Calculated properties

BiSbSe3 (space group R3m), sheet, 3 layers / DFT (LDA) / ionization potential (IP) 5.38 eV
tetragonal WO3 (100) (space group P4/ncc), 10.5 Å thick layer / DFT (LDA) / ionization potential (IP) 8.68 eV
InGa2Al2As5 (11-20) (space group R3m), 8.1 Å thick layer / revPBE / ionization potential (IP) 4.91 eV
GeSnO4 (100) (space group Cmmm), 13.1 Å thick layer / DFT-PBE / ionization potential (IP) 7.94 eV
SnPtTe4, film, in (110) orientation,, film thickness ~11 Å, {100}-oriented with respect to the parent cubic axes, Hf in place of the outermost Pt / BLYP / ionization potential (IP) 4.62 eV
chalcopyrite LiInTe2 (space group I-42d), (110) surface, 13.8 Å film / HSE06@PBE / ionization potential (IP) 6.07 eV
Bi3SbTe6 (space group Cm), two-dimensional structure, number of layers: 1 / PBE+D3 (remark: doubtful) / ionization potential (IP) 5.28 eV
SnSi2 (space group Imma), (100) surface, 6.1 Å film, hydrogen-capped / DFT-r2SCAN / ionization potential (IP) 4.74 eV
monoclinic HfO2 (space group P21/c), (001) surface, 5.2 Å film / TPSS / ionization potential (IP) 7.13 eV
β-Si3N4 (space group P63/m), (0001) surface, 5.9 Å film / DFT-HSE06 / ionization potential (IP) 7.01 eV
Pb2SSe (110) (space group P4/mmm), 6.0 Å thick layer / DFT (LDA) / ionization potential (IP) 4.65 eV
W2S3Se (space group P21/m), sheet, 2 layers / DFT (LDA) / ionization potential (IP) 5.70 eV
ZnTe, film, in (10-10) orientation,, about 11 Å thick, with selenium in place of the outermost tellurium / HSE06@PBE / ionization potential (IP) 5.98 eV
SnPtS2Se2 (space group C2/m), two-dimensional structure, 2L / r2SCAN+rVV10 / ionization potential (IP) 5.66 eV
γ-KNO3 (11-20), 11.0 Å thick layer / DFT-PBE / ionization potential (IP) 5.97 eV
SnSSe (space group P2/m), two-dimensional structure, number of layers: 1 / HSE06@PBE / ionization potential (IP) 6.61 eV
rock-salt ScN (space group Fm-3m), (001) surface, 9.0 Å film / DFT-PBE / ionization potential (IP) 3.52 eV
wurtzite AlP (11-20) (space group P63mc), 7.7 Å thick layer / WC / ionization potential (IP) 5.88 eV
Ta2O5 (space group Cmmm), (010) surface, 13.0 Å film / DFT-PBEsol / ionization potential (IP) 5.64 eV
beta-Ge3N4 (0001), 6.2 Å thick layer / PBE0@PBE / ionization potential (IP) 7.41 eV
rhombohedral Bi2Se3, two-dimensional structure, number of layers: 1 / PBE+D3 / ionization potential (IP) 5.94 eV
AlGaN2 (100) (space group P-4m2), 4.7 Å thick layer / DFT-PBEsol / ionization potential (IP) 5.39 eV
BN (space group Fmm2), two-dimensional structure, 2L / DFT (LDA) / ionization potential (IP) 6.01 eV
Al4P2AsSb (11-20) (space group R3m), 4.1 Å thick layer / DFT-PBE / ionization potential (IP) 5.64 eV
β-cristobalite SiO2 (110) (space group I-42d), 5.3 Å thick layer / DFT-PBE / ionization potential (IP) 7.58 eV [experiment: SiO2 (amorphous): ionisation energy = 9.4 eV]
corundum-type Ga2O3 (0001), 9.1 Å thick layer / HSE06@PBE / ionization potential (IP) 8.20 eV
MgZn3O4 (010) (space group Cm), 6.5 Å thick layer / PBE+D3(BJ) / ionization potential (IP) 5.97 eV
CuPt-ordered InAlP2 (11-20), 4.0 Å thick layer / DFT-PBE / ionization potential (IP) 5.75 eV
GeS (space group R3m), (11-20) surface, 7.5 Å film / HSEsol / ionization potential (IP) 5.23 eV [experiment: GeS (orthorhombic (GeS-type, Pnma)): ionisation energy = 5.7 eV (photoemission)]
Sb2Te3 (space group R-3m), sheet, 1 layer / WC / ionization potential (IP) 4.95 eV
BiSb3Te6, neutral V_Te (site 1 of 6) in a sheet, supercell size: 20 atoms / HSE06@PBE (remark: doubtful) / ionization potential (IP) 4.81 eV
MgZnSSe (11-20) (space group P3m1), 6.1 Å thick layer / HSE06@PBE / ionization potential (IP) 6.73 eV